Computed values

W3VS7Se (P3m1), +1% biaxial strain in the (0001) plane; PBE+D3(BJ); mean density of states in a window of roughly ±0.4 eV centred on EF 0.175 states/eV per atom; DOS spin polarization near EF -24.49 %; max. atomic spin moment ms 0.686 μ_B; elastic strain energy 2.834 meV/atom; direction-averaged in-plane stress σip (positive for tension) 2.688 GPa
SnSiO4 (Cmmm, no. 65); LDA (remark: without LO-TO splitting); top zone-centre optical mode 844 cm-1
aluminium arsenate (I-4, no. 82), in the AlPO4 lattice; PBEsol; Voigt–Reuss–Hill shear modulus 16.17 GPa; VRH Young's modulus 39.80 GPa; second-order elastic constant C11 56.97 GPa; second-order elastic constant C12 -7.09 GPa; second-order elastic constant C13 20.47 GPa
aluminium monosulfide (I4/mcm, no. 140), at a pressure of 2 GPa; LDA; average volume per atom 18.3 A^3/atom
arsenic, atomically thin sheet, uniaxial ΔL/L0 = +1% along the in-plane direction orthogonal to a shortest lattice vector; LDA (remark: doubtful: the gap is so narrow that the bands may be inverted); effective mass of electrons 0.39 m₀
CuMgP (Pnma, no. 62), biaxial ε∥ = +1%, (100) plane; PBEsol; average volume per atom 14.7 A^3/atom
Nb2CAs MAX phase (P63/mmc), +2.4% biaxial strain in the (0001) plane; r²SCAN+rVV10; mean density of states in a window of roughly ±0.2 eV centred on EF 0.318 states/eV per atom
Fe4RuTi3C2 (P4/mbm, no. 127); PBE; ΔHf -0.28 eV/atom
SnTiS4 (P2/m, no. 10); r²SCAN+rVV10; mean density of states in a window of roughly ±0.2 eV centred on EF 0.091 states/eV per atom
Zn5SSe2Te2 (R3m, no. 160); PBE; calculated Eg^dir 0.448 eV
AlScLa2O6 (R-3, no. 148), biaxial ε∥ = -1.6%, (0001) plane; PBEsol; out-of-plane strain ε⊥ for the (0001) orientation 1.202 %
Sb2Se2Te (R-3m, no. 166), biaxial ε∥ = +2%, (0001) plane; HSE06; calculated Eg^dir 0.376 eV
pearl ash (P63/mmc, no. 194); PET-OMAD-S+D3(BJ) (machine-learned potential); average volume per atom 15.5 A^3/atom [experiment: K2CO3 (P21/c): volume 15.71 Å³/atom (diffraction)]
Ga4Te3Se (P3m1, no. 156), ε_[0001] = +3%, uniaxial; r²SCAN+D3(BJ); cell length a 3.989 Å; c lattice constant 17.23 Å; density 5.178 g/cc; mean nearest-neighbour distance 2.525 Å; minimum distance from Se to its nearest neighbors 2.535 Å; longest Se bond length in the first coordination shell 2.535 Å
Cs2PbCl3I3 (R3m); PBEsol; density 4.537 g/cc; mean nearest-neighbour distance 2.971 Å; cell length a 8.016 Å; c lattice constant 18.95 Å; mean distance d_avg of the 3 nearest atoms from the Pb site 2.575 Å
IrRuGeSi (P21, no. 4); PET-OMat-S (machine-learned potential); bulk modulus K 146 GPa
Zr2SrBaS6 (P-6m2, no. 187), at a pressure of 1 GPa; PBE; calculated bandgap energy 0.00 eV
B20 RuGe (P213, no. 198), biaxial ε∥ = -1.5%, (001) plane; MACE-MPA-0+D3(BJ) (machine-learned potential); elastic strain energy 5.868 meV/atom; direction-averaged in-plane stress σip (positive for tension) -4.505 GPa
Ca3ZnO4 (Imm2); rigid-ion Morse (force field) (remark: doubtful: it relaxed to a cell whose proportions differ from the given one's by over 8%); average volume per atom 15.3 A^3/atom
wurtzite GaN (P63mc), -0.75% biaxial strain in the (0001) plane; r²SCAN+D3(BJ)-ATM; total (electronic + ionic) dielectric constant 9.6 [experiment: unstrained GaN (wurtzite, P63mc): static permittivity 9]
Co6TiSiGe5 (P6mm), +0.75% uniaxial strain along [0001]; SevenNet-l3i5 (machine-learned potential); elastic strain energy 0.656 meV/atom; uniaxial tensile stress (negative in compression) 2.176 GPa
Cd3HgS2Se2 (P3m1, no. 156), biaxial ε∥ = +3%, (0001) plane; PBEsol; average volume per atom 27.5 A^3/atom
NaCl-type tin monotelluride, at a pressure of 6 GPa; r²SCAN; cell length a 6.146 Å; density 7.047 g/cc; mean nearest-neighbour distance 3.073 Å; minimum distance from Sn to its nearest neighbors 3.073 Å; longest Sn bond length in the first coordination shell 3.073 Å; change in cell volume -10.22 % [experiment: SnTe (Fm-3m) at ambient pressure: density 6.48 g/cm³; SnTe (fcc, Fm-3m) at ambient pressure: a = 6.313 Å (298 K)]
In4PAsSb2 (R3m, no. 160), biaxial ε∥ = -0.5%, (0001) plane; r²SCAN; calculated bandgap energy 0.00 eV